Simulation summary

formula  symmetry  theory  remark  result  measured
IrSr4S6  #167  r2SCAN  -  ρ 4.630 g/cc; average nearest-neighbor distance ⟨d_NN⟩ 2.638 angstrom; lattice parameter along the a axis 11.39 angstrom; c lattice constant 14.09 angstrom; average nearest-neighbor distance around Sr (CN = 6) 3.031 angstrom  -
Al8Pt2Rh3Ir3  #42  r2SCAN  -  ρ 11.37 g/cc; average nearest-neighbor distance ⟨d_NN⟩ 2.590 angstrom; average nearest-neighbor distance around Rh (CN = 14) 2.778 angstrom; average nearest-neighbor distance around Ir (CN = 14) 2.784 angstrom  -
PtNi3Co8W4  #139  r2SCAN  -  ρ 13.95 g/cc; average nearest-neighbor distance ⟨d_NN⟩ 2.489 angstrom; lattice parameter along the a axis 7.325 angstrom; c lattice constant 7.003 angstrom; average nearest-neighbor distance around Pt (CN = 12) 2.601 angstrom; average nearest-neighbor distance around Ni (CN = 12) 2.536 angstrom  -
rock-salt SrO  Fm-3m  r2SCAN+rVV10  -  ρ 5.032 g/cc; average nearest-neighbor distance ⟨d_NN⟩ 2.576 angstrom; average nearest-neighbor distance around Sr (CN = 4) 2.576 angstrom  density = 5.009 g/cm³ (rock salt, polycrystal)
CdLa3Mg2  #38  r2SCAN  -  ρ 5.420 g/cc; average nearest-neighbor distance ⟨d_NN⟩ 3.265 angstrom; lattice parameter along the a axis 5.028 angstrom; length of lattice vector b 5.049 angstrom; c lattice constant 13.94 angstrom; average nearest-neighbor distance around La (CN = 14) 3.676 angstrom  -
MoW2ZrS6Te2  Imm2  r2SCAN+D3(BJ)  -  ρ 6.649 g/cc; average nearest-neighbor distance ⟨d_NN⟩ 2.479 angstrom; lattice parameter along the a axis 3.347 angstrom; length of lattice vector b 25.76 angstrom; c lattice constant 5.806 angstrom; average nearest-neighbor distance around W (CN = 3) 2.406 angstrom  -
Mg2CdY3Au2Ag  Amm2  r2SCAN  -  ρ 7.547 g/cc; average nearest-neighbor distance ⟨d_NN⟩ 2.889 angstrom; lattice parameter along the a axis 4.015 angstrom; length of lattice vector b 13.24 angstrom; c lattice constant 7.694 angstrom; average nearest-neighbor distance around Mg (CN = 12) 3.191 angstrom  -
Lu2Na2SO3  #5  HSE06  doubtful: the cell's symmetry or starting geometry may have kept it from a lower structure  ρ 6.334 g/cc; average nearest-neighbor distance ⟨d_NN⟩ 2.265 angstrom; average nearest-neighbor distance around O (CN = 5) 2.385 angstrom; average nearest-neighbor distance around S (CN = 5) 2.533 angstrom  -
Ni5CoPdMn  #38  r2SCAN  -  ρ 9.219 g/cc; average nearest-neighbor distance ⟨d_NN⟩ 2.492 angstrom; lattice parameter along the a axis 4.127 angstrom; length of lattice vector b 5.092 angstrom; c lattice constant 8.808 angstrom; average nearest-neighbor distance around Ni (CN = 12) 2.535 angstrom  -
PbTiCaO5  #2  PBEsol  -  ρ 6.074 g/cc; average nearest-neighbor distance ⟨d_NN⟩ 2.004 angstrom; lattice parameter along the a axis 5.251 angstrom; length of lattice vector b 6.195 angstrom; c lattice constant 7.389 angstrom; average nearest-neighbor distance around Ti (CN = 4) 1.945 angstrom  -
PtNi3Rh4Ge4  #215  r2SCAN  -  ρ 10.06 g/cc; average nearest-neighbor distance ⟨d_NN⟩ 2.417 angstrom; lattice parameter along the a axis 5.616 angstrom; average nearest-neighbor distance around Pt (CN = 4) 2.475 angstrom; average nearest-neighbor distance around Ni (CN = 4) 2.418 angstrom  -
ordered BaScAuTe2.5Se0.5  #6  HSE06  -  ρ 6.738 g/cc; average nearest-neighbor distance ⟨d_NN⟩ 2.909 angstrom; lattice parameter along the a axis 8.730 angstrom; length of lattice vector b 4.323 angstrom; c lattice constant 10.01 angstrom; conventional-cell β 105.7 deg  -
Bi3Ti4Sb  #146  r2SCAN  -  ρ 9.259 g/cc; average nearest-neighbor distance ⟨d_NN⟩ 2.848 angstrom; lattice parameter along the a axis 7.860 angstrom; c lattice constant 9.453 angstrom; average nearest-neighbor distance around Bi (CN = 13) 3.178 angstrom; average nearest-neighbor distance around Sb (CN = 13) 3.166 angstrom  -
Cu4VNb  #12  r2SCAN  -  ρ 8.558 g/cc; average nearest-neighbor distance ⟨d_NN⟩ 2.524 angstrom; average nearest-neighbor distance around Nb (CN = 12) 2.643 angstrom; average nearest-neighbor distance around V (CN = 12) 2.633 angstrom  -
Ir4InY3O14  #166  PBEsol  -  ρ 8.918 g/cc; average nearest-neighbor distance ⟨d_NN⟩ 2.030 angstrom; lattice parameter along the a axis 7.176 angstrom; c lattice constant 17.22 angstrom; average nearest-neighbor distance around Y (CN = 8) 2.375 angstrom; average nearest-neighbor distance around In (CN = 8) 2.339 angstrom  -
Ge2SnSi3C6  #1  r2SCAN  -  ρ 4.781 g/cc; average nearest-neighbor distance ⟨d_NN⟩ 1.796 angstrom; lattice parameter along the a axis 5.599 angstrom; length of lattice vector b 5.603 angstrom; c lattice constant 5.702 angstrom; average nearest-neighbor distance around Si (CN = 2) 1.934 angstrom  -
ordered YbSb2O4Br0.5Cl0.5  #139  r2SCAN  -  ρ 7.215 g/cc; average nearest-neighbor distance ⟨d_NN⟩ 2.272 angstrom; lattice parameter along the a axis 5.250 angstrom; c lattice constant 17.98 angstrom; average nearest-neighbor distance around Br (CN = 20) 3.524 angstrom; average nearest-neighbor distance around Cl (CN = 20) 3.524 angstrom  -
CuLaMg  #189  r2SCAN  -  ρ 5.261 g/cc; average nearest-neighbor distance ⟨d_NN⟩ 2.925 angstrom; minimum nearest-neighbour distance 2.717 angstrom  -
InScGaN3  #9  HSE06  -  ρ 5.488 g/cc; average nearest-neighbor distance ⟨d_NN⟩ 2.014 angstrom; lattice parameter along the a axis 5.865 angstrom; length of lattice vector b 10.16 angstrom; c lattice constant 5.884 angstrom; conventional-cell β 110.4 deg  -
ordered YSc2Al1.5In0.5N5  #12  r2SCAN  -  ρ 5.088 g/cc; average nearest-neighbor distance ⟨d_NN⟩ 2.159 angstrom; lattice parameter along the a axis 5.445 angstrom; length of lattice vector b 15.95 angstrom; c lattice constant 5.494 angstrom; conventional-cell β 108.5 deg  -
ordered HMg0.5Hg0.5OF  #6  r2SCAN  -  ρ 5.885 g/cc; average nearest-neighbor distance ⟨d_NN⟩ 1.459 angstrom; lattice parameter along the a axis 4.821 angstrom; length of lattice vector b 3.215 angstrom; c lattice constant 5.405 angstrom; conventional-cell β 90.66 deg  -
ordered Ba0.5Sr1.5IrO4  #38  r2SCAN  -  ρ 7.548 g/cc; average nearest-neighbor distance ⟨d_NN⟩ 2.149 angstrom; lattice parameter along the a axis 5.592 angstrom; length of lattice vector b 5.593 angstrom; c lattice constant 12.84 angstrom; average nearest-neighbor distance around Ba (CN = 9) 2.779 angstrom  -
Cu4Bi4Hf2O8SeS3  Amm2  r2SCAN  -  ρ 9.018 g/cc; average nearest-neighbor distance ⟨d_NN⟩ 2.300 angstrom; lattice parameter along the a axis 5.276 angstrom; length of lattice vector b 5.275 angstrom; c lattice constant 23.16 angstrom; average nearest-neighbor distance around Se (CN = 4) 2.501 angstrom  -
CoMnGe  #62  r2SCAN  -  ρ 7.951 g/cc; average nearest-neighbor distance ⟨d_NN⟩ 2.403 angstrom; lattice parameter along the a axis 5.910 angstrom; length of lattice vector b 3.825 angstrom; c lattice constant 6.893 angstrom; average nearest-neighbor distance around Ge (CN = 9) 2.486 angstrom  a = 5.966, b = 3.822, c = 7.059 Å (295 K, X-ray powder diffraction, on the paper's own axes)